First-principles data

Pb8Cd2S5Te5 (Cm), uniaxial strain ε = +1% along [100]
functional: r2SCAN meta-GGA
mean electron mass: 0.29 electron masses

titania (P42/mnm), at the lattice parameters of SnO2
functional: WC
remark: doubtful
mean electron mass: 1.05 electron masses
observed: unstrained TiO2 (anatase, I41/amd): electron mass = 1 m_e (approximate)

In2PO5 (P-1), under biaxial strain of -0.5% in the (001) plane
functional: DFT (PBE)
mean electron mass: 0.60 electron masses

8H-SiC (P63mc)
functional: GLLB-SC
mean electron mass: 0.39 electron masses
observed: SiC (alpha, wurtzite, P63mc): electron mass = 0.6 m_e (300 K)

α-BiBO, under biaxial strain of +1.5% in the (100) plane
functional: DFT (PBE)
mean electron mass: 0.97 electron masses

wurtzite aluminium phosphide, under biaxial strain of -3.6% in the (11-20) plane
functional: DFT-LDA
mean electron mass: 0.32 electron masses

CsBa2PI2 (P-6m2), at the lattice parameters of CsBa2PBr2
functional: DFT-LDA
mean electron mass: 0.46 electron masses

ordered ZnSe0.75Te0.25 (P3m1)
functional: r2SCAN meta-GGA
mean electron mass: 0.13 electron masses

scandium niobate (Cmmm), [100], [001] shear strain component = +3.6%
functional: AM05
mean electron mass: 0.82 electron masses

ordered Sn0.75Ge0.25O (C2/m), P = 1.5 GPa
functional: rev-vdW-DF2
mean electron mass: 0.35 electron masses

TaNbO5 (Pm), under biaxial strain of +1% in the (001) plane
functional: DFT (PBEsol)
remark: doubtful
mean electron mass: 0.43 electron masses

SrCdBiF (P4/nmm), at the lattice parameters of SrCdSbF
functional: DFT-LDA
mean electron mass: 0.10 electron masses

rock-salt lead(II) selenide, under biaxial strain of -1.6% in the (001) plane
functional: r2SCAN meta-GGA
mean electron mass: 0.14 electron masses
observed: unstrained PbSe (Fm-3m): electron mass = 0.07 m_e (300 K)

ordered Ta1.5Nb0.5O5 (Pmm2), under biaxial strain of +1.5% in the (001) plane
functional: GLLB-SC
mean electron mass: 0.77 electron masses

BaSrHf2O6 (P4/mmm), [110], [001] shear strain component = +1.2%
functional: GLLB-SC
remark: doubtful: the result may have an error that comes from the set-up or the analysis
mean electron mass: 0.56 electron masses

HfGeO4 (I-4m2), on the lattice of HfTiO4
functional: DFT (PBE)
mean electron mass: 0.51 electron masses

cubic STO (Pm-3m)
functional: r2SCAN meta-GGA
mean electron mass: 0.60 electron masses
observed: electron mass = 1.5 mₑ (a cyclotron mass, at a low temperature, by quantum oscillations, on electron-doped single crystals)

Ga2Al2P3As (Pm), +1.2% uniaxial strain along [100]
functional: DFT (PBEsol)
mean electron mass: 0.32 electron masses

gallium(II) telluride, 2D form, ΔL/L_0 = +6% along the in-plane direction orthogonal to a shortest lattice vector, other dimensions clamped
functional: WC
mean electron mass: 0.11 electron masses

AuCuGa2O4 (P-6m2)
functional: PW91
mean electron mass: 0.43 electron masses

HfZr2TiO8 (I-42m), uniaxial strain ε = -3% along [100]
functional: mBJ
mean electron mass: 4.00 electron masses

MgCdGeSiO6 (R3), under biaxial strain of -1.5% in the (0001) plane
functional: DFT (PBEsol)
mean electron mass: 0.31 electron masses

Be2Zn3S4Se (R3m), +1.6% uniaxial strain along [11-20]
functional: DFT (PBEsol)
mean electron mass: 0.21 electron masses

HfZr3Se6S2, sheet
functional: DFT (PBEsol)
mean electron mass: 0.29 electron masses